Computed values

InVO4 in I4_1/a by DFT-PBEsol -> volume 10.9 Å³ per atom [measured: InVO4 (Cmcm): volume = 13.53 Å³/atom (diffraction)]
Zn8Se5Te3 in P3m1 by DFT-PBEsol -> lowest optical phonon at the zone centre (negative if imaginary) 22.14 cm⁻¹, mean lattice thermal conductivity at 300 K 8.657 W/(m K), lattice thermal conductivity across the c axis at 300 K 9.606 W/(m K), lattice thermal conductivity along the c axis at 300 K 6.760 W/(m K), mean lattice thermal conductivity at 300 K with a single isotope of each element 8.989 W/(m K)
CaAl2O4 in P2_1/m by optB86b-vdW -> volume 10.4 Å³ per atom [measured: CaAl2O4 (P21/c): volume = 12.73 Å³/atom (diffraction)]
Sc3Te2Se in P-3m1, -3% strain applied along the [0001] axis by DFT-r2SCAN -> density of states within about 0.2 eV of the Fermi level 0.716 states/eV per atom, energy relative to the unstrained cell 4.204 meV/atom, uniaxial stress, positive in tension -1.932 GPa